LiBeP (P4/nmm) by r2SCAN+rVV10 => volume 12.9 Å³/atom; vs experiment: volume = 13.15 Å³/atom (diffraction)
BaPd$_8$P (Fm-3m) by GGA-PBEsol => volume 18.9 Å³/atom
Mg3H4F2 (C2/m) by HSE06 => energy of formation -1.33 eV/atom
MnS (P6$_3$mc) by HSE06 => largest atomic moment 4.31 μB, magnetisation 0.00 T, lead of parallel spins over the best other order -110 meV per magnetic atom; vs experiment: ordered moment = 5 μB (wurtzite, for Mn)
CdZnSi2As4 (P2221) by a calculation of effective masses (r2SCAN on HSE06's structure, without spin-orbit coupling) => distance from the holes' edge to the other spin's 0.00 eV, mean mass of the heavier carrier in r2SCAN 0.34 mₑ
Rb$_4$CdBr$_6$ (R-3c) by HSE06 => calculated band gap 4.50 eV
Ag2Cd5In4Se12 (P21) by HSE06 => calculated least direct gap 1.50 eV
CeThO4 (P4/mmm) by r2SCAN+rVV10 => calculated band gap 1.97 eV
CsAuH$_3$ (I4/mmm) by r2SCAN+rVV10 => net moment 0.00 μB/atom
HBO$_2$ (R3), gap: G0W0 by the Bethe-Salpeter equation (on r2SCAN's bands, from G0W0's gap) => calculated photon energy of the first bright exciton (counted from G0W0's gap) 9.22 eV
Rb2Ti2O5 (C2/m) by HSE06 => calculated band gap 5.38 eV
YRh$_2$B$_2$ (I4/mmm) by GGA-PBE => net moment 0.00 μB/atom
HfZr2Ga2 (P4/mbm) by r²SCAN => energy of formation -0.60 eV/atom
ScBeSiAs (P4/nmm) by r²SCAN => density 4.16 g/cm³, cohesive energy 4.42 eV/atom, states at Fermi level 0.166 per eV per atom
NaLi$_3$PdH$_4$ (P-43m) by r²SCAN => volume 13.2 Å³/atom
AlRhO$_3$ (R3m) by r²SCAN => volume 9.8 Å³/atom
CaCdIn4Sn2 (P4/mmm) by r²SCAN => calculated band gap 0.00 eV
YInS2 (R-3m) by r²SCAN => energy of formation -1.62 eV/atom
NiPdZn$_2$ (I4/mmm) by GGA-PBEsol => resistivity at 300 K of a square wire 8 nm wide 11.0 μΩ cm
RbBaP (P4/nmm) by r2SCAN+rVV10 => net moment 0.00 μB/atom
Y$_3$Rh (Pnma) by r2SCAN+D4 => volume 27.0 Å³/atom
Ti$_3$CN$_2$ (P6$_3$/mmc) by r²SCAN => energy of formation -1.53 eV/atom
LiIrGa2 (Fm-3m), along: 1 1 1 by r²SCAN => ideal tensile strength 11.7 GPa, tensile strain at the peak stress 12 %
RbZnAlP2 (P3m1) by r²SCAN => energy of formation -0.64 eV/atom